We ran r2SCAN+rVV10 on GaAg2BS4 (I-4, No. 82) and found that its magnetic moment per atom is 0.0 μB/atom.
We ran the study of a defect (r2SCAN, against HSE06's band edges) on Fe_Ti in brookite TiO2 (Pbca, No. 61) and found that its defect formation energy at mid-gap under the most favorable growth conditions is 0.77 eV and its ΔH_f of the defect at E_F = E_VBM + E_g/2 on its energetically preferred site, in its most favorable growth limit is 0.77 eV.
When ordered Mg0.5Cd0.5Te0.75Se0.25 (C2, No. 5) is calculated with an optimally tuned hybrid (PBE-based), the optimally tuned short-range exact-exchange fraction is 40.1 % and the spatial spread of the Wannier orbital on which the hybrid functional is tuned is 2.94 Å².
We ran BEEF-vdW, on RPBE's structures on a Co2LaGe2(001) slab (I4/mmm, No. 139) and found that its E_ads(H) from BEEF-vdW is 0.13 eV.
When a Hf8ON2(11-1) slab (C2/m, No. 12) is calculated with r2SCAN+rVV10, the electron work function is 3.5 eV.
When WNb4Si3 (I4/mcm, No. 140) is calculated with DFT (r2SCAN), the shear modulus μ is 130 GPa and the elastic modulus is 327 GPa.
We ran hybrid DFT (HSE06) on TiCa7N6 (Ibam, No. 72) and found that its calculated energy gap is 2.2 eV.
When tetragonal PtS is calculated with DFT (r2SCAN), the magnetic moment per atom is 0.0 μB/atom.
When CoSc6Te2 (P-62m, No. 189) is calculated with DFT (r2SCAN), the magnetic moment per atom is 0.0 μB/atom.
When ReWTa2 (Fm-3m, No. 225) is calculated with DFT (r2SCAN), the shear modulus μ is 124 GPa and the elastic modulus is 324 GPa.
When NbYSr2O6 (P21/c, No. 14) is calculated with hybrid DFT (HSE06), the calculated E_g (direct) is 4.92 eV. When it is measured, the band gap is 3.9 eV (powder, diffuse reflectance).
We ran DFT (r2SCAN) on the (011) surface of CaCu2Si (Pnma) and found that its γ_surf is 0.9 J/m^2.
When CdGaBO4 (I-4) (element: Ga) is calculated with an NMR calculation (GIPAW in r2SCAN-L, calibrated on measured shifts), the average ⁷¹Ga chemical shift is 188 ppm.
When Hf2AsTe2 (R-3m, No. 166) (temperature: 1300, phases: crystal) is calculated with r2SCAN+rVV10, the AIMD crystal volume at 1300 K is 26.91 Å³/atom.
When a BaS2C2N2(100) slab (C2/c, No. 15) is calculated with band alignment in G0W0 (on r2SCAN's bands) (remark: about 0.4 eV less on a face of like energy), the G0W0 ionization potential of the most stable surface is 8.33 eV and the one-shot GW electron affinity at the most stable facet is 1.75 eV.
When KSmTe2 (R-3m) is calculated with hybrid DFT (HSE06) (remark: 4f levels left out), the calculated E_g (direct) is 2.77 eV and the calculated E_g (with SOC) is 1.56 eV.
We ran DFT (r2SCAN) on a Mo3W2Si3(211) slab (Ibam, No. 72) and found that its electron work function is 4.6 eV.
When a PoO2(211) slab (Fm-3m, No. 225) is calculated with DFT (r2SCAN) (remark: perhaps lowered by a distortion), the γ_surf is 0.6 J/m^2.
We ran DFT (r2SCAN) on a GaCdAgSe3(110) slab (I-42d, No. 122) and found that its IP is 5.9 eV.
When Sc3AsTe3 (P21/m) is calculated with hybrid DFT (HSE06), the calculated energy gap is 0.0 eV.
When Sc3Sb2Se (Immm, No. 71) is calculated with DFT (r2SCAN), the calculated energy gap is 0.0 eV.
We ran r2SCAN+rVV10 on a Sn2Pb2P3(0001) slab (R-3m, No. 166) and found that its γ_surf is 0.3 J/m^2.
We ran r2SCAN+U on Va_Al⁰ in W2AlRbO8 (P-3m1, No. 164) and found that its net magnetic moment of the vacancy supercell relative to the pristine supercell is 1 Bohr magnetons.
We ran DFT (r2SCAN) on Ga7Li2 (Cm, No. 8) and found that its formation energy per atom is -0.2 eV/atom.
When CsSnS3 (P-1) is calculated with r2SCAN+rVV10, the shear modulus μ is 9 GPa and the elastic modulus is 23 GPa.
When LaP7 (P21/c, No. 14) is calculated with hybrid DFT (HSE06), the calculated E_g (direct) is 1.56 eV and the calculated density is 3.64 g/cm³. Measurements on it find a density of 3.67 g/cm³ (single crystal, X-ray diffraction).
When AuLa4Na4Rb7F24 (P1, No. 1) (without spin polarization) is calculated with r2SCAN+U, the formation energy per atom is -3.4 eV/atom.
When Cs4CaF6 (R-3c) is calculated with r2SCAN+rVV10, the formation energy per atom is -3.3 eV/atom.
We ran DFT (r2SCAN) on a Nb2TaC2(01-15) slab (R-3m, No. 166) and found that its γ_surf is 2.1 J/m^2.
When Sc2Nd2BaO7 (P42/mnm, No. 136) is calculated with r2SCAN+rVV10, the formation energy per atom is -3.7 eV/atom.
When Hf3Rb2Te6 (C2/m, No. 12) is calculated with DFT-PBEsol, the K_0 is 30 GPa.
When langasite-type NbGa3Ba3Si2O14 is calculated with HSE06 with spin-orbit coupling where it matters, at 300 K, the conduction-band DOS effective mass from HSE06 is 1.87 m₀.